Calculated properties

We ran LDA on Ge5C [I-4m2] (remark: doubtful) and found that its density of states within about 0.2 eV of the Fermi energy is 0.099 states/eV per atom. We ran r2SCAN+D3(BJ) on WSe3 [P4/ncc, #130] and found that its effective mass of electrons is 0.36 m₀. We ran PBEsol on Nb3Mo3C2N4 [P-3m1] and found that its lowest optical phonon frequency at Γ (imaginary shown as negative) is 96.48 cm^-1. When rock-salt RbF [Fm-3m] is calculated with RPBE, the cell volume per atom is 25.6 A^3/atom. Measurements on it find a volume of 22.43 Å³/atom (diffraction). We ran PBE on Ag4AlGa3O8 [P-3m1] and found that its formation energy from the elements is -1.42 eV per atom. We ran PBEsol on AgNaSe [P4/nmm, #129] (remark: doubtful) and found that its Voigt–Reuss–Hill shear modulus is 17.47 GPa, its Young's modulus (Voigt–Reuss–Hill average) is 45.80 GPa, its elastic stiffness constant C11 is 67.39 GPa, its elastic stiffness constant C12 is 23.23 GPa, its elastic stiffness constant C13 is 29.37 GPa and its elastic stiffness constant C33 is 65.25 GPa. We ran RPBE on delta′-NbN [P63/mmc] and found that its density of states within about 0.2 eV of the Fermi energy is 0.215 states/eV per atom. We ran RPBE on MnSe [P63/mmc, #194] (remark: not the ground state) and found that its magnetic moment is 1.97 μB per atom. When Sn3Ge2C9 [R3m, #160] is calculated with PBE, the density of states within about 0.4 eV of the Fermi energy is 0.118 states/eV per atom. When In2SeS [P-6m2, #187] is calculated with PBE+D3(BJ), the mh* (harmonic average over directions) is 0.179 m₀, the Voigt–Reuss–Hill shear modulus is 15.08 GPa, the Young's modulus (Voigt–Reuss–Hill average) is 38.45 GPa, the elastic stiffness constant C11 is 68.00 GPa and the elastic stiffness constant C12 is 22.95 GPa. We ran PBEsol on PbCdSSe [R3m, #160] ((10-10)-plane biaxial strain: +2%, cell clamped out of plane) and found that its average distance from each atom to its closest neighbor is 2.826 angstrom, its shortest bond length from S to its first coordination sphere is 2.729 angstrom and its largest S–ligand distance in the first coordination shell is 3.016 angstrom. We ran PBE on Li4Cl3Br [Cmmm, #65] and found that its effective mass of electrons is 0.45 m₀. When Al3GaMg2O8 [Cm, #8] (+2.4% [010] uniaxial strain, lateral dimensions fixed) is calculated with PBEsol, the average distance from each atom to its closest neighbor is 1.916 angstrom, the shortest bond length from O to its first coordination sphere is 1.776 angstrom and the largest O–ligand distance in the first coordination shell is 2.061 angstrom. We ran LDA on ZnAgMn6N2 [P4/mmm, #123] (under uniaxial strain of +2% in the [110] direction) and found that its magnetic moment is 0.88 μB per atom. We ran PET-MAD-S 1.6 (machine-learned potential) on NbTiN2 [P4/mmm, #123] (-0.75% biaxial strain parallel to (001)) and found that its cell volume per atom is 10.1 A^3/atom. When YCaPS [P4/mmm, #123] is calculated with SevenNet-0 (machine-learned potential), the cell volume per atom is 23.0 A^3/atom. We ran PBEsol on In3PSb2 [P3m1, #156] (remark: doubtful) and found that its density of states within about 0.2 eV of the Fermi energy is 0.055 states/eV per atom. When Na6Se2O8FCl [Fm-3m] is calculated with SevenNet-l3i5 (machine-learned potential), the Voigt–Reuss–Hill shear modulus is 20.11 GPa, the Young's modulus (Voigt–Reuss–Hill average) is 51.17 GPa, the elastic stiffness constant C11 is 60.76 GPa, the elastic stiffness constant C12 is 25.79 GPa, the elastic stiffness constant C44 is 22.08 GPa and the isotropic Poisson ratio (VRH) is 0.272. When ThRu2 [Fd-3m] (+2% biaxial strain in the (001) plane, other dimensions held) is calculated with r2SCAN (remark: without LO-TO splitting), the top zone-centre optical mode is 212 cm^-1. We ran LDA on CGe4Si7 [Cm, #8] and found that its density of states within about 0.4 eV of the Fermi energy is 0.101 states/eV per atom. We ran PBE+D3(BJ) on PtSe2 [P-3m1] (on the lattice of PtS2) and found that its density of states within about 0.2 eV of the Fermi energy is 0.269 states/eV per atom. When Mg3ZnTe4 [P-43m] (-1% biaxial strain in the (111) plane) is calculated with PET-OMat-S+D3(BJ) (machine-learned potential), the cell volume per atom is 31.5 A^3/atom. When Ni8GeSi3 [Pm, #6] (under uniaxial strain of -3.6% in the [001] direction) is calculated with PBEsol (remark: doubtful), the E_strain is 11.01 meV/atom and the uniaxial stress (+ tensile, − compressive) is -9.334 GPa. We ran PBEsol on SnGeO4 [I41md, #109] (+3% biaxial strain parallel to (001)) (remark: doubtful) and found that its static dielectric constant ε0 is 45.1.